B1 YN, (001)-oriented surface, 7.3 Å thick layer / PBE / calculated E$_{gap}$ 0.30 eV; vs experiment: bulk YN (Fm-3m): band gap = 1.5 eV
ZrTiN2 in Pmmn / LDA (VWN) / calculated E$_{gap}$ 0.00 eV
diamond-cubic Ge, (001)-oriented surface, 13.0 Å thick hydrogen-passivated film / LDA / calculated E$_{gap}$ 0.46 eV
rutile VO$_2$ in P4$_2$/mnm, tetragonal, (001)-oriented surface, 7.0 Å thick layer / vdW-DF-cx / calculated E$_{gap}$ 0.00 eV; vs experiment: bulk VO2 (monoclinic M1, P21/c): band gap = 0.7 eV (approximate, insulating phase below 68 C)
Ga$_3$AlAs$_3$Sb in P3m1, trigonal, (11$\bar{2}$0)-oriented surface, 10.3 Å thick layer / PBE / calculated E$_{gap}$ 0.96 eV
C in R$\bar{3}$m, rhombohedral, two-dimensional crystal, number of layers: 1 / HSEsol / calculated E$_{gap}$ 0.00 eV; vs experiment: C (graphene, P6/mmm): band gap = 0.0 eV (monolayer)
fluorite CeO$_2$, (111)-oriented surface, 6.2 Å thick layer / HSE06 / calculated E$_{gap}$ 3.53 eV; vs experiment: bulk CeO2 (cubic, Fm-3m): band gap = 3.2 eV
Zr3NbMoWN6 in Cm / PBEsol / calculated E$_{gap}$ 0.00 eV
Ga4AlP2As3 in Cm / r2SCAN+D3(BJ) / calculated E$_{gap}$ 1.65 eV
w-BN in P63mc / r2SCAN / calculated E$_{gap}$ 5.76 eV; vs experiment: BN (hexagonal, P63/mmc): band gap = 5.9 eV (direct)
In$_2$AlGaO$_6$ in Cm, monoclinic / PBEsol / calculated E$_{gap}$ 2.01 eV
ordered In$_{0.75}$Ga$_{0.25}$P in Cm, monoclinic, (010)-oriented surface, 10.2 Å thick layer / PBE+D3 / calculated E$_{gap}$ 1.13 eV; vs experiment: In0.75Ga0.25P (P63mc): band gap = 1.6 eV (nanostructure, 10 K, photoluminescence assigned to band-to-band emission)
PbBi, film, in (010) orientation,, thickness t ≈ 13 Å (ordered-cell indices) / PBEsol / calculated E$_{gap}$ 0.00 eV
V$_2$TaMoC$_4$ in C2/m, monoclinic / PBEsol / calculated E$_{gap}$ 0.00 eV
MnCoP in P$\bar{6}$2m, hexagonal / revPBE / calculated E$_{gap}$ 0.00 eV
SnGe$_2$SiO$_8$ in C2, monoclinic / PBE0@PBE / calculated E$_{gap}$ 5.39 eV
GaAlNP in R3m, rhombohedral, (11$\bar{2}$0)-oriented surface, 7.1 Å thick layer / PBE+D3(BJ) / calculated E$_{gap}$ 1.00 eV
Zn3CdS3Se in Amm2 / r2SCANh / calculated E$_{gap}$ 2.13 eV
Li2CuAgS2 in P-4m2 / PBEsol+D3 / calculated E$_{gap}$ 0.46 eV
Ta$_2$O$_5$ in Cmmm, orthorhombic, (010)-oriented surface, 6.5 Å thick layer / PBE0@PBE / calculated E$_{gap}$ 4.45 eV; vs experiment: bulk Ta2O5 (phase not stated): band gap = 4.0 eV (approximate)
BaAl$_2$Te$_4$ in I422, tetragonal, (100)-oriented surface, 4.2 Å thick layer / PBEsol / calculated E$_{gap}$ 2.05 eV
SnF2 in Fm-3m / LDA / calculated E$_{gap}$ 3.06 eV
SnSi$_2$Ge$_3$ in I$\bar{4}$m2, tetragonal, (100)-oriented surface, 8.1 Å thick hydrogen-passivated film / PBE0@PBE / calculated E$_{gap}$ 2.16 eV
ordered Mg$_{0.75}$Cd$_{0.25}$ in P6$_3$/mmc, hexagonal / revPBE+D3(BJ) / calculated E$_{gap}$ 0.00 eV